Simulation summary

tetragonal Au1 Pd1 Sb1 (P4/nmm, tetragonal)
functional: MACE-MPA-0 (machine-learned potential)
volume: 21.7 Å³ per atom

rhombohedral Bi1 La2 O6 Ru1 (R3, rhombohedral), at a pressure of 5 GPa
functional: PBE
volume: 14.3 Å³ per atom

trigonal Ca1 Cd2 P2 (P3̄m1, trigonal), at a pressure of 1.5 GPa
functional: PBE
volume: 22.2 Å³ per atom
observed: Ca1 Cd2 P2 (P-3m1) at ambient pressure: volume 22.28 Å³/atom (diffraction)

monoclinic Nb2 O8 Ti1 W1 (Cm, monoclinic), +1.5% uniaxial deformation along [001]
functional: r2SCAN
volume: 12.8 Å³ per atom

rhombohedral Ga1 P1 S1 Zn1 (R3m, rhombohedral), -1.5% equibiaxial strain in (0001)
functional: SevenNet-l3i5 (machine-learned potential)
volume: 20.2 Å³ per atom

orthorhombic Ba1 O6 Pb1 Ti2 (Imm2, orthorhombic)
functional: SevenNet-l3i5+D3(BJ) (machine-learned potential)
volume: 12.8 Å³ per atom

Ba2TiZrO6 (P4/mmm), at 4.5 GPa
functional: PBEsol
volume: 13.4 Å³ per atom

In2SeS (Pmn21), +1.6% biaxial strain in the (001) plane
functional: r2SCAN
volume: 27.1 Å³ per atom

tetragonal As2 Sn1 Zn1 (P4̄m2, tetragonal)
functional: PET-OMat-S (machine-learned potential)
volume: 26.3 Å³ per atom
observed: As2 Sn1 Zn1 (I-42d): volume 25.04 Å³/atom (diffraction)

orthorhombic ordered Ti₀.₅Zr₀.₅Se₂ (Imma, orthorhombic)
functional: PBE+rVV10L
volume: 23.9 Å³ per atom
observed: Ti0.5Zr0.5Se2 (P2/m): volume 23.13 Å³/atom (diffraction)

tetragonal ordered Hf₀.₂₅Zr₀.₅Ti₀.₂₅S₂ (P4̄m2, tetragonal)
functional: MACE-MPA-0 (machine-learned potential)
volume: 20.1 Å³ per atom

orthorhombic ordered Sn₀.₁₂₅Ge₀.₈₇₅ (Amm2, orthorhombic)
functional: GFN1-xTB (tight binding)
volume: 25.3 Å³ per atom